DFT results

PBE+D3(BJ) predicts that a 2D slab of Sb2SSeI2 (-1.5% biaxial strain in its plane) has an ionization energy of 6.03 eV.
DFT (PBE) gives chalcopyrite MgSiN2 (space group I-42d, tetragonal) (+2.25% biaxial strain in the (001) plane, other dimensions held) a lowest optical phonon at the zone centre (negative if imaginary) of 263.6 cm⁻¹ and a mean electronic relative permittivity of 4.545.
DFT (r2SCAN) predicts that cubic LaAlO3 (space group Pm-3m) (remark: doubtful: it includes the strain energy of another functional's geometry) has an energy of formation of -3.68 eV/atom. In experiments on LaAlO3 (perovskite, R-3c), the formation enthalpy is -1801.6 kJ/mol, or -3.7345 eV/atom (298 K).
DFT (PBEsol) gives In6SiS (space group P-6m2, hexagonal) a density of states within about 0.2 eV of the Fermi level of 0.394 states/eV per atom.
MACE-MPA-0 (machine-learned potential) gives PdPt3Se3Te (space group Pm, monoclinic) a bulk modulus of 86 GPa.
PBE+D3(BJ) predicts that In2PBr (space group Pmn21, orthorhombic) (-1.5% uniaxial strain along [100]) has a volume of 29.4 Å³/atom.
DFT (PBE) predicts that MnFe2CoPt8 (space group Pmm2, orthorhombic) (on the lattice of MnFe2CoNi8) has a density of states within about 0.4 eV of the Fermi level of 0.948 states/eV per atom, a spin polarisation near the Fermi level of -6.24 % and a largest spin moment on one atom of 2.912 μB.
DFT (PBE) predicts that FeCoPtNi (space group Pmmm, orthorhombic) (+4.5% shear strain between [010] and [100]) has a density of states within about 0.2 eV of the Fermi level of 0.709 states/eV per atom, a mean Fermi velocity of 3.521 10⁵ m/s, a spin polarisation near the Fermi level of -51.18 % and a largest spin moment on one atom of 2.906 μB.
DFT (PBEsol) predicts that ordered Ge0.75Si0.25 (space group P3m1, trigonal) (+1.5% biaxial strain in the (0001) plane, other dimensions held) has an energy relative to the unstrained cell of 5.642 meV/atom and a mean in-plane stress, positive in tension of 2.635 GPa.
r²SCAN+rVV10 predicts that ZrWS4 (space group P-6m2, hexagonal) (remark: doubtful: it includes the strain energy of another functional's geometry) has an energy of formation of -1.20 eV/atom.
DFT (LDA) gives ordered Hf0.5Zr0.5Se2 (space group P-3m1, trigonal) a volume of 23.3 Å³/atom.
DFT (PBE) gives 3C-SiC (space group F-43m) a volume of 10.5 Å³/atom. As measured, it has a volume of 10.35 Å³/atom (diffraction).